First-principles data

Compound, Symmetry, System, experiment, Method, Remark, Result
ordered W0.5Mo0.5Se2, "P-3m1, trigonal", "biaxial ε∥ = +3%, (0001) plane", "unstrained W0.5Mo0.5Se2 (alloy, P63/mmc): smallest direct gap = 1.6 eV (80 K, reflectance)", GLLB-SC, -, theoretical smallest valence-to-conduction band gap at the same k-point 1.218 eV
NiSi2, Fm-3m, -, volume = 13.17 Å³/atom (diffraction), DFT-PBEsol, -, V/N 13 Å^3/atom
zinc-blende Si0.5Ge0.5, -, "biaxial ε∥ = +3.6%, (110) plane", -, DFT-PBEsol, -, ΔE vs. the undeformed cell 30.11 meV per atom; average of the two in-plane principal stresses (tension taken as positive) 6.047 GPa
InBN2, "P3m1, trigonal", -, -, rev-vdW-DF2, -, V/N 10 Å^3/atom
Sc2AlN3, "P-3m1, trigonal", under 3 GPa pressure, -, SevenNet-l3i5 (machine-learned potential), without LO-TO splitting, highest phonon wavenumber at q = 0 (without LO–TO splitting) 799 cm-1
AlB2-type niobium diboride, -, "+2% uniaxial deformation along [0001], cell otherwise fixed", "unstrained NbB2 (P6/mmm): band gap = 0 eV (a metal, no gap)", rev-vdW-DF2, -, theoretical band-gap energy 0.0 eV
ordered W0.25Mo0.75Te2, "Pmm2, orthorhombic", sheared by +3% between the [010] and [001] axes, -, DFT (LDA), -, ΔE vs. the undeformed cell 1.901 meV per atom; shear stress 0.826 GPa
ordered In0.4Ga0.2Al0.4P, "Cm, monoclinic", -, -, PET-MAD-S 1.6 (machine-learned potential), -, elastic Debye temperature θD 381.4 K
NaZn2, "P6/mmm, hexagonal", -, -, PET-OMAD-S (machine-learned potential), without LO-TO splitting, highest phonon wavenumber at q = 0 (without LO–TO splitting) 194 cm-1
ordered Sn0.125Si0.875C, "Cm, monoclinic", -, -, CHGNet 0.3.0+D3(BJ) (machine-learned potential), -, V/N 11 Å^3/atom
In2Ga2Bi3F3, "R3, rhombohedral", -, -, DFT (LDA), -, crystallographic density Dx 7.784 g/cm^3; mean nearest-neighbor separation 2.398 Å; lattice parameter a 6.594 Å; length of lattice vector c 17.90 Å; average distance from the Bi site to its 4 nearest neighbors 3.082 Å
nickel(II) oxide (NiO), "Fm-3m, cubic", -, band gap = 4.3 eV (rocksalt (cubic)), hybrid DFT (HSE06), doubtful, theoretical band-gap energy 0.0 eV